With hybrid DFT (HSE06), we obtain for trigonal AgC2N3 (silver dicyanamide) in #152 a calculated least direct gap of 4.51 eV and a calculated band gap with spin-orbit coupling of 4.32 eV.
With r²SCAN+rVV10, we obtain for cubic YKFr2Cl6 in #225 a calculated least direct gap of 5.70 eV, a calculated band gap with spin-orbit coupling of 5.68 eV and a calculated least direct gap with spin-orbit coupling of 5.68 eV.
Calculations on rhombohedral PdNiLa2O6 in #148 with hybrid DFT (HSE06) yield a calculated least direct gap of 2.91 eV.
Calculations on tetragonal RuSrBa2O6 in #87 with hybrid DFT (HSE06) yield a calculated least direct gap of 0.60 eV.
Calculations on monoclinic FrCl4 in #14 with r²SCAN+rVV10 yield a calculated least direct gap of 2.81 eV, a calculated band gap with spin-orbit coupling of 2.78 eV and a calculated least direct gap with spin-orbit coupling of 2.79 eV.
Calculations on triclinic C12H15N5O5 in #2 with hybrid DFT (HSE06) yield a calculated least direct gap of 2.71 eV and a calculated band gap with spin-orbit coupling of 2.66 eV.
With hybrid DFT (HSE06), we obtain for orthorhombic SiO2 (silica) in #19 a calculated least direct gap of 7.50 eV and a calculated band gap with spin-orbit coupling of 7.50 eV. In the lab, SiO2 (P42/mnm) shows an optical gap of 8.75 eV (single crystal, 290 K, optical absorption threshold). In the lab, SiO2 (phase not stated) shows a band gap of 9.0 eV (indirect).
With hybrid DFT (HSE06), we obtain for rhombohedral U3CeRb2O12 in #166 a calculated least direct gap of 3.63 eV, a calculated band gap with spin-orbit coupling of 3.19 eV and a calculated least direct gap with spin-orbit coupling of 3.23 eV.
Calculations on monoclinic TlKGeSe3 in #12 with r²SCAN+rVV10 yield a calculated least direct gap of 1.74 eV and a calculated band gap with spin-orbit coupling of 1.44 eV.
With hybrid DFT (HSE06), we obtain for pyrochlore In2Mn2O7 a calculated least direct gap of 3.13 eV.
Calculations on C13H13O5PW in P-1 with r²SCAN+rVV10 yield a calculated least direct gap of 3.07 eV and a calculated band gap with spin-orbit coupling of 3.03 eV.
With hybrid DFT (HSE06), we obtain for monoclinic UO2(H2PO2)2·H2O in #14 a calculated least direct gap of 4.52 eV, a calculated band gap with spin-orbit coupling of 4.28 eV and a calculated least direct gap with spin-orbit coupling of 4.28 eV.